Computed values

We ran r2SCAN meta-GGA on Ba4Ag3In intermetallic in Pm, monoclinic and found that its formation energy is -0.32 eV per atom.
When interstitial carbon (C_i) in ZnHfN2 (zinc hafnium nitride) in P3m1, trigonal is calculated with r2SCAN meta-GGA, the binding energy of one added C atom is -4.24 eV, the volume that one added C atom takes up is 11.1 Å³ and the change of the cell's net moment with one C atom added is 2 μB.
When Sr2MgGe2O7 melilite is calculated with HSE06 hybrid DFT, the net magnetic moment is 0.00 μB per atom.
We ran r2SCAN meta-GGA on a neutral oxygen-site vacancy (V_O) in K2Zr(BO3)2 in R-3m, rhombohedral and found that its change of the net moment by a vacancy is 0.00 μB.
We ran HSE06 hybrid DFT on NaSr8Cu15O16 (sodium strontium copper oxide) in C2/m, monoclinic and found that its formation energy is -1.46 eV per atom.
When a (061)-oriented surface of W7Mo5 intermetallic in Cmmm, orthorhombic is calculated with r2SCAN meta-GGA, the surface energy is 3.33 J/m².
We ran r2SCAN+rVV10 on Sc5Te8 (scandium telluride) in C2/m, monoclinic and found that its formation energy is -1.36 eV per atom.
When a neutral O vacancy in Ba2Ti3Nb4O18 in P21/c is calculated with r2SCAN+U, the change of the net moment by a vacancy is 2 μB.
When monoclinic HfO2 in P21/c, monoclinic is calculated with HSE06 (on a learned potential's structures, which DFT didn't relax again where its forces were small, with any size correction from that potential's own relaxations, and in HSE06's lattice), the migration barrier for interstitial H in all three directions, by HSE06 is 1.447 eV.
We ran r2SCAN meta-GGA on a (100)-oriented surface of BaTi6O13 (barium titanium oxide) in P-1, triclinic and found that its surface energy is 0.75 J/m².
We ran r2SCAN meta-GGA on Mn5Si2 (manganese silicide) in P41212, tetragonal and found that its bulk modulus is 93 GPa.
When La2Pd3Ga2 in Cmcm is calculated with r2SCAN meta-GGA, the bulk modulus is 93 GPa.
We ran r2SCAN meta-GGA on La2Pt6Si (lanthanum platinum silicide) in P-3m1, trigonal and found that its density is 14.53 g/cm³, its energy above competing phases is 42 meV/atom, its cohesive energy is 6.26 eV/atom and its states at Fermi level is 0.36 per eV per atom.
Experimentally, NaMgF3 (Pnma) has a formation enthalpy of -1702 kJ/mol (powder, 298 K, precipitation calorimetry). We ran r2SCAN meta-GGA on neighborite (NaMgF3) and found that its formation energy is -3.51 eV per atom.
When Y5Pt3 intermetallic in P63/mcm, hexagonal is calculated with r2SCAN+rVV10, the formation energy is -1.03 eV per atom.
We ran an optimally tuned hybrid (PBE-based, with a spin-orbit correction) on CdAlAsSe in Pca21 and found that its calculated excess of the least direct gap over the band gap, by the optimally tuned hybrid is 0.00 eV.